| Crystal | Space group | Case | Method | Remark | Result | expt. |
|---|---|---|---|---|---|---|
| HfF2 | I4/mmm | - | GGA-PBEsol | - | calculated band gap 0.00 eV | - |
| BeZnSeTe | R3m | +1% uniaxial strain parallel to [0001] | GGA-PBEsol | - | transverse speed of sound in a polycrystal 2.562 km/s; elastic Debye temperature 301.6 K | - |
| HfTi2C3 | P-3m1 | - | AM05 | - | calculated band gap 0.00 eV | - |
| beta-Li3N | P63/mmc | +3% uniaxial strain along [1-100], other dimensions held | HSE06@PBE | - | calculated band gap 2.27 eV | unstrained Li3N (P6/mmm): band gap = 2.2 eV (300 K) |
| GaBP2 | P3m1 | (0001) in-plane biaxial strain of +2% | GW (G₀W₀@PBE) | - | calculated band gap 1.22 eV | - |
| WC-type niobium mononitride | - | - | revPBE | - | volume 11.0 Å³/atom | volume = 10.44 Å³/atom (diffraction) |
| ZrTaGe2 | P4/mmm | - | GGA-PBEsol | - | calculated band gap 0.00 eV | - |
| hexagonal tantalum diboride | - | pressure: 8 GPa | r²SCAN | - | calculated band gap 0.00 eV | TaB2 (P6/mmm) at ambient pressure: band gap = 0 eV (metallic, no gap) |
| D022 tantalum trialuminide | I4/mmm | (110) in-plane biaxial strain of -1.2% | GGA-PBEsol | - | lattice constant a 3.814 Å; lattice constant c 8.399 Å; density 7.121 g/cm³; mean distance to the nearest neighbour 2.675 Å; shortest distance from Ta to its first shell of neighbours 2.675 Å; longest distance from Ta to its first shell of neighbours 2.836 Å | unstrained TaAl3 (D0_22, I4/mmm): a = 5.433 Å (enlarged cell, a is sqrt2 times conventional); unstrained TaAl3 (I4/mmm): density = 7.02 g/cm³ (298 K) |
| fcc lithium metal | - | - | SCAN | - | calculated band gap 0.00 eV | Li (phase not stated): band gap = 0 eV (a metal, no gap) |
| zinc telluride | F-43m | - | PET-OMAD-S (machine-learned potential) | without LO-TO splitting | top optical phonon 184 cm-1 | highest zone-centre phonon = 177 cm⁻¹ (zinc blende, single crystal, 300 K, off-resonance Raman) |
| wurtzite magnesium telluride | P6_3mc | - | GGA-PBEsol | - | density 3.775 g/cm³; mean distance to the nearest neighbour 2.788 Å; lattice constant a 4.562 Å; lattice constant c 7.413 Å; mean distance from the Mg site to its 4 nearest neighbours 2.789 Å | density = 3.86 g/cm³ (wurtzite, calculated density), a = 4.54, c = 7.395 Å |
| MgCuO2 | R3m | - | r²SCAN | - | energy of formation -1.68 eV/atom | - |
| marcasite-type iron diselenide | - | - | PET-OMAD-S (machine-learned potential) | - | bulk modulus 127 GPa | bulk modulus = 121.6 GPa (marcasite type (ferroselite), single crystal, 298 K, second-order Birch-Murnaghan fit to 46 GPa, X-ray diffraction under pressure) |
| Y2TlAg | Fm-3m | - | GGA-PBEsol | - | longitudinal speed of sound in a polycrystal 3.635 km/s; transverse speed of sound in a polycrystal 1.878 km/s; elastic Debye temperature 215.0 K | - |
| sphalerite zinc(II) selenide | - | -0.8% uniaxial strain parallel to [001] | RPBE+D3 | - | energy relative to the unstrained cell 0.194 meV/atom; uniaxial stress, positive in tension -0.322 GPa | - |